compound, space group, system, method, remark, result, measured
cubic LaMg, Pm-3m, constrained to the MgY lattice, PBEsol, -, mean density of states in a window of roughly ±0.2 eV centred on E_F 0.897 states/eV per atom; mean carrier speed at the Fermi energy 4.436 10⁵ m/s; free-carrier plasma energy averaged over all directions 4.563 eV; direction-averaged ρλ 11.87 10⁻¹⁶ Ω m², -
cubic Hf, Fm-3m, -, r2SCAN, -, resistivity ρ at 300 K 30.2 μΩ-cm, "Hf (hcp, P63/mmc): resistivity = 35.1 μΩ cm (293 K)"
zinc-blende AlP, F-43m, "uniaxial strain ∥ [111]: +2%, transverse dimensions constant", PBEsol, -, average nearest-neighbor distance 2.383 Å; minimum first-shell coordination distance d_min of Al 2.383 Å; distance from Al to its farthest first-shell neighbor 2.401 Å, -
rhombohedral Ti₂CN, R-3m, -, LDA, -, average volume per atom 9.4 A^3/atom, -
fluorite-type Sn₂Pt, -, "uniaxial strain ∥ [111]: +3%, transverse dimensions constant", r2SCAN, -, ρλ figure of merit for basal-plane transport 14.48 10⁻¹⁶ Ω m²; c-axis resistivity scaling figure of merit (ρ_0λ) 13.79 10⁻¹⁶ Ω m²; strain-induced change in total energy 8.491 meV per atom; uniaxial tensile stress (negative in compression) 4.037 GPa, -
tetragonal LiBGeO₄, I-4, -0.8% (001) biaxial strain, PET-OMat-S (machine-learned potential), -, average volume per atom 10.3 A^3/atom, unstrained LiBGeO4 (I-4): volume = 9.99 Å³/atom (diffraction)
lonsdaleite Si, -, +1.5% (10-10) biaxial strain, WC, -, strain-induced change in total energy 5.856 meV per atom; average of the two in-plane principal stresses (tension taken as positive) 3.009 GPa, -
rock-salt TiC, Fm-3m, at 3 gigapascals, AM05, without LO-TO splitting, highest-frequency Γ mode without LO–TO splitting 557 cm^-1, -
rock-salt CaO, Fm-3m, at 16 gigapascals, r2SCAN, -, electron effective mass 0.53 m_0, "CaO (phase not stated) at ambient pressure: electron mass = 0.68 m_e (700 to 800 K, polaron, Hall mobility)"
Ta2Si, I4/mcm, at 12 GPa, PBEsol, -, relative volume change -4.672 %, -
delafossite CuLaO₂, -, at 4 gigapascals, PBE, -, calculated E_g 2.50 eV, -
cadmoselite (CdSe), -, -, HSE06@PBE, -, calculated E_g 1.45 eV, band gap = 1.8 eV (0 K)
rhombohedral HfSiC₂, R3m, [0001] axis strained uniaxially by -1%, r2SCAN, -, mean strain normal to the load axis 0.255 %, -
tetragonal ordered ZnSe₀.₅Te₀.₅, P-4m2, at 4 gigapascals, PBEsol, -, average volume per atom 23.6 A^3/atom, -
rhombohedral MgPbSeTe, R3m, -, PBEsol, without LO-TO splitting, highest-frequency Γ mode without LO–TO splitting 204 cm^-1, -
hexagonal SnCsAs, P6₃mc, -, PBEsol+D3(BJ), -, bulk elastic modulus 31 GPa, -